Computed values

BaPdTe (space group P-6m2, #187) / PBEsol / lowest optical phonon at the zone centre (negative if imaginary): 60.27 cm⁻¹
AuInSTe (space group I2_12_12_1, #24), on the lattice of AgInSTe / r²SCAN / lowest optical phonon at the zone centre (negative if imaginary): -28.67 cm⁻¹
orthorhombic Bi2S3, -0.75% biaxial strain in the (100) plane / MACE-MPA-0+D3(BJ) (machine-learned potential) / lowest optical phonon at the zone centre (negative if imaginary): 17.02 cm⁻¹
MoIr2Si2 (space group P-3m1) / HSE06 / volume: 14.5 Å³ per atom
Mg2Zn3CdS2Se4 (space group P1) / PBEsol / bulk modulus: 60 GPa
zinc-blende GaSb (space group F-43m), +2.4% biaxial strain in the (111) plane / PET-OMat-S (machine-learned potential) / mean lattice thermal conductivity at 300 K: 18.70 W/(m K) / lattice thermal conductivity across the c axis at 300 K: 18.29 W/(m K) / lattice thermal conductivity along the c axis at 300 K: 19.52 W/(m K) / mean lattice thermal conductivity at 300 K with a single isotope of each element: 19.00 W/(m K); vs measured: unstrained GaSb (F-43m): thermal conductivity = 40 W/(m K) (300 K); unstrained GaSb (cubic, F-43m): thermal conductivity = 0.35 W/(cm K) (298 K); unstrained GaSb (zincblende, F-43m): thermal conductivity = 0.33 W/(cm K)
Ti2TaMo3 (space group Pm, #6) / SOGGA / calculated band gap: 0.00 eV
HfAuAl (space group F-43m, #216) / PET-OMat-S (machine-learned potential) / volume: 20.7 Å³ per atom
BaAgN2 (space group P4/mmm, #123) / PBEsol+D3(BJ) / density of states within about 0.2 eV of the Fermi level: 1.002 states/eV per atom / mean Fermi velocity: 3.268 10⁵ m/s
Ti3B4 (space group Immm, #71) / HSE06 / density of states within about 0.2 eV of the Fermi level: 0.230 states/eV per atom
AgCuZn4 (space group C2/m, #12) / vdW-DF-cx / density of states within about 0.2 eV of the Fermi level: 0.214 states/eV per atom
Ba2N2Br (space group C2/c) / BEEF-vdW / volume: 26.0 Å³ per atom